Task: estimate the PBE+D3(BJ) result for WMoO4 (P-3m1).
Answer: mean atomic volume 11.5 Å³/atom

Task: estimate the PBE result for Zr3HfO8 (Pm) (-2.4% (001) biaxial strain).
Answer: hole conductivity effective mass (directional harmonic mean) 1.841 m_e

Task: estimate the PET-OMat-S (machine-learned potential) result for Pb3Sn (Fm-3m).
Answer: mean atomic volume 31.2 Å³/atom

Q: What does PBEsol give for BiFeV (F-43m)?
A: The formation energy from the elements is 0.13 eV atom⁻¹.

Q: What does GFN1-xTB (tight binding) give for 3R-molybdenum diselenide (R3m) (remark: doubtful: it relaxed to a cell whose proportions differ from the given one's by over 8%)?
A: The hole conductivity effective mass (directional harmonic mean) is 1.268 m_e.
Measurements on MoSe2 (P63/mmc) find a hole mass of 0.6 m_e (monolayer, 80 K, micro-ARPES).

Q: What does PBEsol give for TiVC2 (P-6m2)?
A: The density of states N(E) averaged over approximately EF ± 0.2 eV is 0.351 states/eV per atom and the avg. Fermi velocity vF is 4.274 10⁵ m/s.

Task: estimate the rev-vdW-DF2 result for Si3CSn2 (P3m1).
Answer: formation energy from the elements 0.37 eV atom⁻¹

Task: estimate the r2SCAN+rVV10 result for InAl2N3 (Cmc21) (+0.75% uniaxial strain along [001]).
Answer: hole conductivity effective mass (directional harmonic mean) 0.750 m_e

Q: What does PBE+D4 give for InAl5N6 (P-3m1)?
A: The mean atomic volume is 8.9 Å³/atom.

Q: What does SevenNet-0 (machine-learned potential) give for GaInN2 (P-4m2) (remark: without LO-TO splitting)?
A: The highest-frequency Γ mode without LO–TO splitting is 589 1/cm.

Q: What does PBE give for Pb2Zn3S4Se (Imm2)?
A: The formation energy from the elements is -0.58 eV atom⁻¹.

Q: What does PBEsol give for MoTi3CN (Imm2)?
A: The mean atomic volume is 12.5 Å³/atom.